First-principles data

According to rev-vdW-DF2, SnGe3Se4 (Pm) (+1.5% biaxial strain in the (001) plane) has a volume of 25.1 Å³ per atom.

Experiment gives CdO (Fm-3m) a volume of 12.94 Å³/atom (diffraction). According to LDA+U, CdO (Fm-3m) has a volume of 12.4 Å³ per atom.

At the DFT-LDA level, Sn2SH2 (C2/m) shows a volume of 17.5 Å³ per atom.

At the DFT (PBE) level, CrMn2As3 (Pm) shows a volume of 14.6 Å³ per atom.

At the DFT (PBE) level, ordered Nb0.75Ta0.25N (Pm-3m) shows a volume of 10.8 Å³ per atom.

According to r2SCAN meta-GGA, TiCr3N2 (Imm2) has a volume of 9.9 Å³ per atom.

At the WC level, B2AsSb (P-4m2) ((001) in-plane biaxial strain of -1%) shows a volume of 15.8 Å³ per atom.

According to r2SCAN meta-GGA, Ba3P (P6_3/mcm) (under 2 GPa) has a volume of 48.1 Å³ per atom.

According to PET-OMAD-S (machine-learned potential), InLiO (C2/m) (under 4 GPa) has a volume of 15.1 Å³ per atom.

According to CHGNet 0.3.0 (machine-learned potential), HfZr5N6 (C2/m) (+1% uniaxial strain along [010]) has a volume of 12.2 Å³ per atom.

At the DFT (PBE) level, MgCdZnTe3 (P3m1) ((0001) in-plane biaxial strain of +0.5%) shows a volume of 33.6 Å³ per atom.

In the lab, AlN (P63mc) shows a volume of 10.43 Å³/atom (diffraction). At the rSCAN level, wurtzite AlN (P63mc) shows a volume of 10.3 Å³ per atom.

At the DFT (PBE) level, Ga3Al3P5As (Pmm2) ([100] axis strained uniaxially by -1%) shows a volume of 21.2 Å³ per atom.

According to SevenNet-l3i5+D3(BJ) (machine-learned potential), Li3AgBr4 (R-3m) has a volume of 20.8 Å³ per atom.

According to DFT (PBEsol), ZrTa3Si4 (Pmmm) has a volume of 16.0 Å³ per atom.

At the r2SCAN meta-GGA level, YScAlN3 (P3m1) ((0001) in-plane biaxial strain of +1.5%) shows a volume of 11.7 Å³ per atom.

According to DFT (PBEsol), TaWAs2 (Pmm2) ((100) in-plane biaxial strain of -1.2%) has a volume of 16.2 Å³ per atom.

According to DFT-LDA, ZrSi3O8 (R3m) has a volume of 19.7 Å³ per atom.

According to DFT (PBE), PbCuS2 (P4/mmm) has a volume of 21.0 Å³ per atom.

According to DFT (PBEsol), GeSi5 (P3m1) has a volume of 20.5 Å³ per atom.

At the MACE-MPA-0 (machine-learned potential) level, Hf2NbVO8 (Cmm2) shows a volume of 12.3 Å³ per atom.

According to PET-MAD-S 1.6 (machine-learned potential), SrAl2Si2 (P-3m1) ((0001) in-plane biaxial strain of -3%) has a volume of 21.9 Å³ per atom.

At the DFT (PBE) level, Ta3VSe10 (Cm) (+2% biaxial strain in the (001) plane) shows a volume of 30.7 Å³ per atom.

According to DFT (PBE), Nb3Cr8Al (R3m) has a volume of 13.7 Å³ per atom.

At the vdW-DF-C09 level, ordered Mg0.5Zn0.5O (P3m1) shows a volume of 12.0 Å³ per atom.

According to rev-vdW-DF2, ordered CdSe0.2Te0.8 (I4/mmm) has a volume of 27.8 Å³ per atom.

Measurements on unstrained ZnTe (F-43m) find a volume of 28.22 Å³/atom (diffraction). According to DFT (PBE), ZnTe (P6_3mc) ([11-20] axis strained uniaxially by +0.75%) has a volume of 30.7 Å³ per atom.

As measured, SnSe (Fm-3m) has a volume of 27.27 Å³/atom (diffraction). At the MACE-MPA-0 (machine-learned potential) level, rock-salt SnSe (Fm-3m) shows a volume of 27.6 Å³ per atom.

When unstrained HfOs (Pm-3m) is measured, the volume is 16.99 Å³/atom (diffraction). At the DFT (PBE) level, B2 HfOs ((111) in-plane biaxial strain of -2%) shows a volume of 16.9 Å³ per atom.

According to SevenNet-l3i5 (machine-learned potential), NiAg (R-3m) ([0001] axis strained uniaxially by +0.5%) has a volume of 14.7 Å³ per atom.

According to PET-OMat-S (machine-learned potential), ZrMoTi2Si4 (Pmmm) has a volume of 15.6 Å³ per atom.

According to revPBE, GeScInSe4 (I-4m2) (+3% biaxial strain in the (001) plane) has a volume of 27.4 Å³ per atom.